Calculated properties

SOGGA run on Pb4Cd2Se3Te3 (Cm, #8) finished: ΔEf = -0.37 eV atom⁻¹
r2SCAN run on Ra2ZnSeO6 (Fm-3m), on the lattice of Ra2ZnTeO6 finished: average DOS within approximately ±0.2 eV of the Fermi level = 0.356 states/eV per atom
r2SCAN run on Ru2NiAl3 (P-3m1, #164), at a pressure of 2.5 GPa (remark: without LO-TO splitting) finished: highest phonon wavenumber at q = 0 (without LO–TO splitting) = 370 cm⁻¹
optB88-vdW run on ZrTiCo6Al4 (I4/mmm, #139) finished: magnetic moment per atom = 0.18 μB/atom
rVV10 run on TiMoS4 (R3m), -0.8% uniaxial strain along [1-100] (remark: without LO-TO splitting) finished: highest phonon wavenumber at q = 0 (without LO–TO splitting) = 425 cm⁻¹
PBEsol run on ZnTiO3 (zinc metatitanate) (Pnma, #62), in the unit cell of ZnZrO3 finished: min. optical phonon freq. at Γ (imag. as negative) = -234.1 cm⁻¹, long-wavelength refractive index n∞ averaged over polarisation directions = 2.678
B1WC run on In2GaAlSb4 (Cm, #8) finished: calculated minimum direct energy gap = 0.601 eV
LDA run on KNaNb2O6 (NKN) (Pm, #6), (001) in-plane biaxial strain of -2.25% finished: orientationally averaged electronic relative permittivity εr,∞ = 5.285, long-wavelength refractive index n∞ averaged over polarisation directions = 2.299; vs measured: Na0.5K0.5NbO3 (alloy, Amm2): refractive index 2.247 (film, at 670 nm, in the basal plane, 298 K, waveguide refractometry); unstrained KNaNb2O6 (alloy, Amm2): electronic permittivity 4.8 (99% dense, 295 K, oscillator fit to infrared reflectivity and THz spectra)
optB86b-vdW run on La2Mn2O3S2 (I4/mmm) finished: calculated minimum direct energy gap = 0.529 eV
rVV10 run on AuI (aurous iodide) (C2/m, #12) finished: V/N = 35.3 Å³/atom; vs measured: AuI (P42/ncm): volume 32.48 Å³/atom (diffraction)
PBEsol run on CrB-type nickel monoboride, [010] axis strained uniaxially by -3% finished: min. optical phonon freq. at Γ (imag. as negative) = 218.9 cm⁻¹
PET-OMAD-S (machine-learned potential) run on HfTiZnIn (P4mm, #99), ε_biax = +2.4% in the (001) plane, all other strains zero (remark: without LO-TO splitting) finished: highest phonon wavenumber at q = 0 (without LO–TO splitting) = 211 cm⁻¹
PET-OMAD-S (machine-learned potential) run on GaAl2B2N5 (Imm2, #44) finished: ΔEf = -1.00 eV atom⁻¹
PBEsol run on Ga7P3As4 (R3m, #160) (remark: doubtful) finished: static dielectric constant ε0 = 14.3
TASK run on Mg2Pd2Al (Immm, #71) finished: average DOS within approximately ±0.2 eV of the Fermi level = 0.332 states/eV per atom
MACE-MPA-0 (machine-learned potential) run on LuWO4 (Cmmm, #65) (remark: without LO-TO splitting) finished: highest phonon wavenumber at q = 0 (without LO–TO splitting) = 761 cm⁻¹